tetragonal CHN, at 2 GPa by r2SCAN+D4 => volume 10.8 Å³ per atom
Fe2P-type Pd$_{2}$Si, -0.75% uniaxial strain along [11-20] by HSE06 hybrid DFT => volume 14.0 Å³ per atom [observed: unstrained Pd2Si (P-62m): volume 13.94 Å³/atom (diffraction)]
Rh$_{3}$IrAl$_{4}$ [P4/mmm] by LAK => volume 13.6 Å³ per atom
ZnAl2O4 [Cmcm] by DFT (PBEsol) => volume 8.7 Å³ per atom [observed: ZnAl2O4 (Fd-3m): volume 9.46 Å³/atom (diffraction)]
Cs$_{2}$GeClBr$_{3}$ [Immm], -3% biaxial strain in the (001) plane by DFT (PBEsol) => volume 34.4 Å³ per atom
SrLaAgSe$_{3}$ [C2/m] by DFT (PBEsol) => volume 27.0 Å³ per atom
AlSe [Pnnm] by SevenNet-l3i5 (machine-learned potential) => volume 26.9 Å³ per atom
In$_{6}$GaSb$_{7}$ [R3] by DFT (PBEsol) => volume 33.7 Å³ per atom